vdW-DF-cx run on Pt3PO4F3 [R3] finished: E_form = -0.90 eV per atom
DFT-PBE run on AgInSn [Cm], +2% biaxial strain in the (010) plane (remark: doubtful) finished: Fermi-surface average of vF = 9.747 10⁵ m/s, E_strain = 2.665 meV atom⁻¹
DFT-PBEsol run on CoAlO3 [R-3], at 3 GPa finished: volumetric strain = -1.139 %
DFT (LDA) run on AsGaSe2Te [R3m] (remark: doubtful: it includes the strain energy of another functional's geometry) finished: E_form = -0.18 eV per atom
GFN1-xTB (tight binding) run on zinc-blende AlP finished: cell volume per atom = 21.5 Å³/atom
vdW-DF-cx run on ordered NaMg0.5Hg0.5 [P6_3/mmc] finished: elastic stiffness coefficient c33 = 37.54 GPa, elastic stiffness coefficient c44 = 8.68 GPa
DFT-PBEsol run on iron nickel boride (Fe2NiB) [I-4], +1.5% biaxial strain parallel to (001) finished: total magnetic moment per atom = 1.00 Bohr magnetons per atom
PET-OMat-S (machine-learned potential) run on tungsten molybdenum nitride (WMo2N3) [P-6m2] finished: cell volume per atom = 10.1 Å³/atom
CHGNet 0.3.0 (machine-learned potential) run on Ti2CN [R-3m], -1% biaxial strain parallel to (0001) finished: E_strain = 2.220 meV atom⁻¹, average in-plane stress (σxx + σyy)/2 (tensile > 0) = -3.590 GPa
DFT-PBEsol run on aluminum niobium oxide (AlNbO4) [Pnc2], -1.5% biaxial strain parallel to (100) finished: length of lattice vector a = 4.874 Å, b-axis length = 4.534 Å, cell parameter along the c axis = 5.367 Å, mass per unit volume = 5.149 g cm⁻³, average nearest-neighbour interatomic distance = 1.877 Å, shortest center-to-vertex distance in the Al coordination polyhedron = 1.843 Å
DFT-r2SCAN run on orthorhombic SiS2, pressure: 8 GPa finished: direction-averaged hole mass mh (harmonic mean) = 0.833 m₀
DFT-HSE06 run on BiSbSeTe2, nanosheet finished: theoretical direct gap Eg,dir = 1.435 eV
DFT-PBEsol run on Zr2Nb3C2N3 [R3m] finished: theoretical E_gap = 0.00 eV
DFT-PBE run on KLiTaNbO6 [C2] finished: E_form = -2.59 eV per atom
WC run on Co-Pt-Cu compound CoPt2Cu [I-4m2] finished: theoretical E_gap = 0.00 eV
SevenNet-l3i5 (machine-learned potential) run on lanthanum cobalt carbide (LaCo2C2) [I4/mmm] finished: lowest zone-center optical phonon frequency (negative if imaginary) = 78.78 cm^-1
EAM (force field) run on Pd2Au [Cmcm] finished: cell volume per atom = 15.5 Å³/atom
DFT-PBEsol run on tin selenide (SnSe2), nanosheet finished: E_form = -0.32 eV per atom
MACE-MPA-0 (machine-learned potential) run on magnesium aluminum titanium oxide (MgAl2TiO6) [P4/mmm] finished: cell volume per atom = 9.6 Å³/atom
DFT (LDA) run on MoSeTe [P-6m2] (remark: doubtful: it includes the strain energy of another functional's geometry) finished: E_form = -0.47 eV per atom
DFT (LDA) run on Si2CO6 [C2], pressure: 4 GPa finished: cell volume per atom = 9.6 Å³/atom
revTPSS run on InGa2AlO6 [R3] finished: cell volume per atom = 10.3 Å³/atom
HSEsol run on ordered SnS1.25Se0.75, nanosheet, +0.5% in-plane uniaxial strain perpendicular to the shortest lattice vector (remark: doubtful) finished: IP = 6.68 eV
DFT (LDA) run on potassium scandium tin oxide (KScSn2O6) [P4/mmm] (remark: doubtful: it includes the strain energy of another functional's geometry) finished: E_form = -2.16 eV per atom
PET-OMat-S (machine-learned potential) run on GeSiN2O [P2_1], -1.2% biaxial strain parallel to (001) finished: E_strain = 2.887 meV atom⁻¹, average in-plane stress (σxx + σyy)/2 (tensile > 0) = -2.976 GPa
DFT-r2SCAN run on Zr2SnSiO8 [Pmmm] finished: theoretical direct gap Eg,dir = 2.177 eV
DFT-PBEsol run on GaIn5Te2Se4, nanosheet, biaxial strain ε∥ = +1.5% (remark: doubtful) finished: CBM depth below vacuum = 4.61 eV
DFT-PBEsol run on Ta5C3Si2 [C2/m], pressure: 3 GPa finished: electronic density of states near the Fermi level (within about 0.2 eV) = 0.381 states/eV per atom
DFT-PBE run on Co-Pt-Cu compound CoPtCu [P3m1], +3% biaxial strain parallel to (0001) finished: total magnetic moment per atom = 0.66 Bohr magnetons per atom
DFT-PBEsol run on lanthanum lead sulfide (La2PbS4) [I-42d], -2.4% biaxial strain parallel to (110) (remark: doubtful: the k-points may have missed a band edge, or a crossing of bands) finished: average electron effective mass = 0.97 m₀
DFT-PBEsol run on SiO2 [P6422], -0.75% uniaxial strain along [1-100] finished: theoretical direct gap Eg,dir = 5.705 eV; vs expt.: unstrained SiO2 (P42/mnm): optical gap = 8.75 eV (single crystal, 290 K, optical absorption threshold)
SevenNet-0 (machine-learned potential) run on copper aluminum tungsten oxide (CuAlW2O8) [P2] finished: bulk elastic modulus = 159 GPa